Computed values

Ag7Sn in Fm-3m, (111) biaxial strain, ε∥ = +1.5%, ε⊥ = 0 by GFN1-xTB (tight binding) -> lowest zone-center optical phonon frequency (negative if imaginary) 63.07 1/cm
Nb2WMo in C2/m by PBEsol (remark: without LO-TO splitting) -> highest-frequency Γ mode without LO–TO splitting 266 1/cm
AgC2N3 in Pnma, -2% uniaxial strain along [001] by r²SCAN -> mean atomic volume 15 Å3/atom [experimental value: unstrained AgC2N3 (Pnma): volume 14.53 Å³/atom (diffraction)]
HfSn2Se6 in C2/m by SCAN+rVV10 -> formation energy from the elements -0.7 eV atom⁻¹
Ba2CoSn in R3m by PET-OMat-S (machine-learned potential) (remark: without LO-TO splitting) -> highest-frequency Γ mode without LO–TO splitting 172 1/cm
MgZnSi2Sb3P in P1, ε_[001] = -1.6%, uniaxial by PBEsol -> mean atomic volume 26 Å3/atom
Ge3Sn6C in R3m by PET-OMAD-S (machine-learned potential) -> elastic stiffness c44 18.84 GPa, VRH Poisson's ratio 0.325, empirical Vickers hardness estimate 3.194 GPa, longitudinal acoustic velocity (polycrystalline average) 3.747 km s⁻¹, polycrystalline transverse sound velocity 1.909 km s⁻¹, Debye temperature from elastic constants 212.4 K
Mg4Te7O in R3 by r²SCAN -> electron band mass 0.62 m_e